Simulation summary

| Crystal | Symmetry | System | experiment | Method | Remark | Result |
|---|---|---|---|---|---|---|
| monoclinic Cd5ZnSSe5 | Pm | +1.2% uniaxial strain along [010] | - | SevenNet-l3i5 (machine-learned potential) | - | volume 28.2 Å³ per atom |
| tetragonal V2MnRu | P4/mmm | - | - | vdW-DF-cx | - | formation energy -0.30 eV per atom |
| tetragonal Cr2Mn2C | P4/mmm | - | - | GGA-PBE | - | density 7.132 g/cm³; mean distance to the nearest neighbour 2.023 Å; lattice constant a 3.722 Å; lattice constant c 3.797 Å; mean distance from the Mn site to its 2 nearest neighbours 1.861 Å |
| cubic ordered In0.75Ga0.25As | P-43m | +1.6% uniaxial strain along [111], other dimensions held | - | vdW-DF-cx | - | energy relative to the unstrained cell 2.174 meV/atom; uniaxial stress, positive in tension 1.575 GPa |
| tetragonal MnFePtNi5 | P4/mmm | -3% biaxial strain in the (100) plane | - | GGA-PBEsol | - | volume 11.1 Å³ per atom |
| orthorhombic ordered Si0.5Sn0.5 | Fmmm | -3.6% biaxial strain in the (010) plane | - | AM05 | - | energy relative to the unstrained cell 26.61 meV/atom; mean in-plane stress, positive in tension -4.124 GPa |
| trigonal WNbS2Se2 | P3m1 | +3% biaxial strain in the (0001) plane | - | PBE+D3(BJ) | - | lattice constant a 3.385 Å; lattice constant c 12.23 Å; density 6.823 g/cm³; mean distance to the nearest neighbour 2.500 Å; shortest distance from S to its first shell of neighbours 2.449 Å; longest distance from S to its first shell of neighbours 2.465 Å |
| rhombohedral CaMnO3 | R-3 | - | - | PET-OMat-S (machine-learned potential) | - | volume 12.0 Å³ per atom |
| PtS | - | freestanding sheet | - | r²SCAN | - | lowest optical phonon at the zone centre (negative if imaginary) 117.6 cm⁻¹ |
| tetragonal CsAlH4 | I-4m2 | - | - | GGA-PBE | - | hole mass (harmonic mean over directions) 1.429 m_e |
| AgFeC2O6 | R-3 | -3% uniaxial strain along [0001], other dimensions held | - | GGA-PBE | not the ground state | largest spin moment on one atom 3.793 μB; energy relative to the unstrained cell 2.227 meV/atom; uniaxial stress, positive in tension -2.195 GPa |
| MnHfO2Br2 | Pmm2 | - | - | vdW-DF-C09 | - | magnetic moment 0.00 μB per atom |
| hexagonal LaHg2 | P6/mmm | - | - | PET-OMat-S (machine-learned potential) | - | lowest optical phonon at the zone centre (negative if imaginary) 33.78 cm⁻¹ |
| orthorhombic WRe | Cmmm | at 16 GPa | - | GGA-PBE | - | density of states within about 0.2 eV of the Fermi level 0.800 states/eV per atom; enthalpy relative to the CsCl type structure 29.09 meV/atom |
| RuAl2 | I4/mmm | at 10 GPa | - | LDA | - | volume 12.8 Å³ per atom |
| hexagonal HfVNi6 | P-6m2 | - | - | MACE-MPA-0 (machine-learned potential) | - | shear modulus (Hill average) 81.26 GPa; Young's modulus (Hill average) 213.5 GPa; elastic constant C11 309.4 GPa; elastic constant C12 140.1 GPa; elastic constant C13 122.9 GPa; elastic constant C33 326.4 GPa |
| InSbSTe2 | - | freestanding sheet | - | HSEsol | - | theoretical band gap 0.59 eV |
| tetragonal ordered Sn0.2Si0.8C | I-4m2 | +3% biaxial strain in the (100) plane, other dimensions held | - | LDA | - | electron effective mass 0.30 electron masses |
| rhombohedral ordered Ba0.5Ca0.5F2 | R-3m | +0.75% biaxial strain in the (11-20) plane | - | MACE-MPA-0 (machine-learned potential) | - | volume 17.5 Å³ per atom |
| orthorhombic BiGa2N3 | Imm2 | - | - | GGA-PBEsol | - | density 7.812 g/cm³; mean distance to the nearest neighbour 2.006 Å; lattice constant a 3.298 Å; lattice constant b 10.48 Å; lattice constant c 4.805 Å; mean distance from the Bi site to its 4 nearest neighbours 2.383 Å |
| orthorhombic VSnS4 | Imma | - | - | MACE-MPA-0 (machine-learned potential) | - | bulk modulus 41 GPa |
| rhombohedral ordered InP0.6As0.4 | R3m | - | - | GFN1-xTB (tight binding) | - | lowest optical phonon at the zone centre (negative if imaginary) 17.15 cm⁻¹ |
| monoclinic Fe3NiP4 | Pm | +3% uniaxial strain along [100] | - | GGA-PBEsol | - | longest distance from Ni to its first shell of neighbours 2.724 Å; mean transverse strain -0.768 % |
| V2InC | P63/mmc | -1.5% biaxial strain in the (0001) plane | - | r²SCAN | - | lattice constant a 2.964 Å; lattice constant c 13.67 Å; density 7.303 g/cm³; mean distance to the nearest neighbour 2.240 Å; shortest distance from In to its first shell of neighbours 2.904 Å; longest distance from In to its first shell of neighbours 2.964 Å |
| trigonal ScIn2N3 | P3m1 | - | - | r²SCAN | - | electron effective mass 0.16 electron masses |
| tetragonal ScSi2TaO8 | I-4m2 | -0.75% biaxial strain in the (110) plane | - | MACE-MPA-0 (machine-learned potential) | - | volume 10.7 Å³ per atom |
| MnCoAl12 | Amm2 | - | - | GGA-PBE | - | magnetic moment 0.00 μB per atom |
| orthorhombic TiGeO4 | Cmmm | +1% biaxial strain in the (010) plane, other dimensions held | - | GGA-PBEsol | without LO-TO splitting | highest zone-center phonon 780 cm⁻¹ |
| B2 ZnAu | Pm-3m | - | volume = 15.48 Å³/atom (diffraction) | PET-OMat-S (machine-learned potential) | - | volume 16.2 Å³ per atom |
| rhombohedral ordered GaTe0.5Se0.5 | R3m | - | GaTe0.5Se0.5 (alloy, monoclinic, C2/m): band gap = 1.8 eV (nanostructure, photoluminescence) | HSE | - | theoretical smallest direct gap 0.977 eV |
| monoclinic In2ScAlN4 | Pm | +2% biaxial strain in the (100) plane | - | PET-OMAD-S (machine-learned potential) | - | volume 14.2 Å³ per atom |
| trigonal CsSbP2O8 | P-3 | -1.6% uniaxial strain along [0001] | - | GGA-PBEsol | - | static dielectric constant 7.1 |